DFT results

formula; symmetry; method; cell volume per atom [Å³ per atom]; expt.
Mg6Si4C4O7; P-3m1; DFT-PBEsol; 9.7; -
Ti2Ta2O9; Pmmn; DFT (r2SCAN); 14.2; -
Be2SnP2Se; I-4m2; DFT (r2SCAN); 19.2; -
Mg4CdSe5; P3m1; r²SCAN+rVV10; 26.5; -
La4Ti3O12; R-3; DFT-PBEsol; 12.1; volume 12.33 Å³/atom (diffraction)
CuNiO2; C2/m; r²SCAN+U; 9.6; -
AcH2 (actinium dihydride); Fm-3m; DFT (r2SCAN); 17.3; -
K4MgPtS4; Pccm; hybrid DFT (HSE06); 26.9; -
CaY4PtAu9; I4mm; DFT (r2SCAN); 20.8; -
Nb5V4O12; Pm; r²SCAN+U; 11.6; -
stannite Ag2ZnSiSe4; -; DFT (r2SCAN); 24.1; -
PbSc3Te6; R-3; DFT (r2SCAN); 34.1; -
Sr2LaN2; R-3m; vdW-DF-cx; 24.3; -
CdIn; I41/a; DFT (r2SCAN); 25.6; -
WO2 (tungsten(IV) oxide); Pbcn; hybrid DFT (HSE06); 10.8; WO2 (P21/c): volume 11.09 Å³/atom (diffraction)
HfZr2TiPt4; Pm; DFT (r2SCAN); 18.3; -